Task: estimate the LAK result for monoclinic S₁₀Ta₃V (No. 6).
Answer: me* 1.96 m_e

Task: estimate the DFT-PBE result for LaCuOS (P4/nmm) (+1.5% biaxial strain in the (110) plane, other dimensions held).
Answer: avg. NN distance rNN 2.408 Å, shortest Cu nearest-neighbour distance 2.439 Å and longest Cu bond length in the first coordination shell 2.439 Å

Task: estimate the MACE-MPA-0+D3(BJ) (machine-learned potential) result for CuPt-ordered AsGa₂P (+1.5% uniaxial strain parallel to [112̄0]).
Answer: lowest zone-center optical phonon frequency (negative if imaginary) 71.35 cm^-1

Q: What does DFT-PBEsol give for orthorhombic CaHfO₆SrTi (No. 25)?
A: The bulk modulus B is 133 GPa.

Q: What does DFT (LDA) give for hcp Fe (P63/mmc)?
A: The V/N is 9.6 Å³ per atom.
In the lab, Fe (Im-3m) shows a volume of 11.64 Å³/atom (10 K, diffraction).

Q: What does DFT (LDA) give for GaAlP2 (P3m1) (-1.2% biaxial strain in the (11-20) plane)?
A: The V/N is 19.5 Å³ per atom.

Q: What does HSEsol give for O₂Ti-II ((001) plane strained biaxially by -0.5%)?
A: The theoretical band gap is 4.06 eV.
Experimentally, O2Ti (Pbcn) has a band gap of 3.18 eV (powder, nanostructure, valence-loss EELS and UV-VIS diffuse reflectance).

Task: estimate the PBEsol+SOC result for LaB6 (Pm-3m).
Answer: lowest zone-center optical phonon frequency (negative if imaginary) 186.3 cm^-1